Computed values

optB88-vdW gives a neutral antimony-on-tellurium antisite defect (Sb(Te)) (site 2 of 4) in hexagonal GeSb4Te7 (P-3m1, No. 164) (pure-element reservoirs, 36-atom supercell) (remark: doubtful: it includes the strain energy of another functional's geometry) an E_f of 0.39 eV.
DFT (PBE) gives the (110) Heusler Co2MnSi surface (Fm-3m, No. 225) (5.9-Å-thick slab) a work function of 4.71 eV.
DFT (PBEsol) predicts that Al substituting for Hf in Mg2GeHfO6 (R3) (1 in 4) has a net spin magnetization integrated over the cell of 1 Bohr magnetons and a max. atomic spin moment ms of 0.116 Bohr magnetons.
DFT-LDA predicts that Zn substituting for Ga in GaAl2P3 (P3m1) (1 in 4) has a substitution energy of 1.06 eV.
DFT-LDA gives the (11-20) surface of MoRu (P-6m2) (6.9 Å film) (remark: doubtful: it includes the strain energy of another functional's geometry) an E_surf of 3.20 J/m2.
DFT (PBE) predicts that the (11-20) In4AlPAs4 surface (R3m, No. 160) (4.3-Å-thick slab) has an E_surf of 0.40 J/m2.
hybrid DFT (HSE06) predicts that thorium cerium oxide (Th2CeO6) (Immm, No. 71) has a calculated band gap of 3.49 eV.
DFT (PBE) gives the (001) Mo surface (6.3-Å-thick slab) an average distance from each atom to its closest neighbor of 2.608 Å, a separation of the film's two opposite outermost atomic planes of 4.415 Å and a smallest interatomic separation of 2.608 Å.
MACE-MPA-0 (machine-learned potential) gives a neutral In-on-Al antisite (site 5 of 5) in In2GaAl5N8 (P3m1) (48-atom cell, from the pure elements) an E_f of 3.03 eV.
DFT (r2SCAN) gives Pb2SSe (P3m1) an orientationally averaged effective hole mass (harmonic average) of 0.260 mₑ.
DFT (PBEsol) gives a neutral zinc vacancy (V(Zn)) in magnesium zinc oxide (MgZnO2) (P-4m2, No. 115) (pure-element reservoirs, 32-atom supercell) an E_f of 6.11 eV.
r2SCAN+rVV10 predicts that a tin substitutional on germanium (Sn(Ge)) in GeC7 (P-43m, No. 215) (substitution level 1/8) (remark: doubtful: it includes the strain energy of another functional's geometry) has a substitution energy of 5.23 eV.
PBE+D3(BJ) predicts that a sheet of AgInCl4 (C2/m) (1 layer) has an E_f of -0.93 eV per atom.
DFT (PBE) predicts that the (100) surface of cadmium mercury sulfide (CdHgS2) (Pca21, No. 29) (7.2-Å-thick slab) has an EA of 4.45 eV.
PET-OMat-S+D3(BJ) (machine-learned potential) predicts that a lead substitutional on antimony (Pb(Sb)) in rhombohedral SbI3 (R-3, No. 148) (-0.5% biaxial strain in the (0001) plane, 1/8 doping) has a substitution energy of -0.52 eV.
DFT-LDA gives potassium fluoride (KF) (Fm-3m, No. 225) a calculated min. direct gap of 6.003 eV. Measurements on KF (Fm-3m) find a band gap of 11.0 eV (NaCl structure, approximate value).
DFT-LDA predicts that a sheet of CdCl2 (R-3m) (4 layers) has an EA of 4.79 eV.
vdW-DF-cx gives the (100) ferroelectric orthorhombic ZrO2 surface (7.9-Å-thick slab) an IP of 7.13 eV.
DFT (PBE) gives the (0001) surface of Pd-Zn compound Pd3Zn (P63/mmc, No. 194) (6.8-Å-thick slab) a D(E) averaged from about 0.2 eV below to about 0.2 eV above EF of 1.125 states/eV per atom.
WC gives the (100) In surface (I4/mmm, No. 139) (6.7-Å-thick slab) (remark: doubtful) a D(E) averaged from about 0.2 eV below to about 0.2 eV above EF of 0.504 states/eV per atom.
hybrid DFT (HSE06) predicts that GaAlNP (P3m1, No. 156) (ε_biaxial = +0.8%, strain plane (0001)) (remark: doubtful: the run may have ended in a false, metastable or unconverged electronic or spin state) has a calculated largest energy gap near the Fermi level of 0.240 eV and a calculated HOMO-LUMO energy gap ΔEHL of 0.240 eV.
DFT (PBEsol) gives 6H-ZnS (P63mc, No. 186) an E_f of -0.83 eV per atom. When ZnS (phase not stated) is measured, the formation enthalpy is -1.068 eV/atom (298 K).
DFT (PBEsol) gives the (100) surface of hafnium oxide (HfO2) (P42/nmc, No. 137) (12.4-Å-thick slab) an E_surf of 1.49 J/m2.
DFT-LDA gives a neutral phosphorus-on-chlorine antisite defect (P(Cl)) in Ba2PCl (R-3m, No. 166) (28-atom supercell) a mean outward NN displacement Δr around the defect of -0.070 Å and a maximum host-atom displacement of 0.071 Å.
DFT (PBEsol) predicts that the (010) surface of Fe-Co-Pd-Ni compound Fe3CoPdNi (Amm2, No. 38) (7.3-Å-thick slab) has a work function of 4.68 eV.
HSE06@PBE predicts that the (110) CsCl-type KCl surface (13.6-Å-thick slab) has an EA of 1.10 eV. Experimentally, KCl (Fm-3m) has an electron affinity of 0.6 eV (published photoelectric threshold minus luminescence-excitation gap).
DFT (PBE) gives the (110) surface of chromium iron cobalt silicide (CrFeCoSi) (F-43m, No. 216) (6.0-Å-thick slab) (remark: doubtful) a work function of 4.68 eV.
SCAN gives the (11-20) surface of Cd2SeTe (P3m1) (8.9 Å film) a calculated band gap of 1.81 eV.
PBE+D3(BJ) gives the Sr-Mg compound SrMg (Cmmm, No. 65) a D(E) averaged from about 0.4 eV below to about 0.4 eV above EF of 0.898 states/eV per atom.
DFT (r2SCAN) predicts that Mn (Fm-3m, No. 225) has a mean atomic volume of 10.5 Å3/atom. Experimentally, Mn (I-43m) has a volume of 12.21 Å³/atom (298 K, diffraction).
DFT (PBE) gives the (11-20) surface of mercury zinc selenide (HgZnSe2) (P3m1, No. 156) (4.2-Å-thick slab) an EA of 3.90 eV.
HSE06@PBE predicts that a sheet of HfSeS (Cm, No. 8) (layer count 1) has an EA of 4.59 eV.